MACE-MPA-0 (machine-learned potential) predicts that rutile tin dioxide (P42/mnm, tetragonal) ((001) biaxial strain, ε = +1%) (remark: without LO-TO splitting) has a highest-frequency Γ mode without LO–TO splitting of 690 cm^-1. In the lab, unstrained SnO2 (P42/mnm) shows a highest zone-centre phonon of 781 cm⁻¹ (Raman).

SevenNet-l3i5 (machine-learned potential) predicts that RuFe (Cmmm, orthorhombic) (remark: without LO-TO splitting) has a highest-frequency Γ mode without LO–TO splitting of 283 cm^-1.